How well do first-principles methods describe Ba3Ir2NiO9 (P63/mmc)?

Lattice constant a
- calculated, PBE+U: 5.797 Å
- measured: 5.764 Å (6-layer polytype, single crystal, 301 K, single-crystal X-ray diffraction)

Lattice constant c
- calculated, PBE+U: 14.33 Å
- measured: 14.308 Å (6-layer polytype, single crystal, 301 K, single-crystal X-ray diffraction)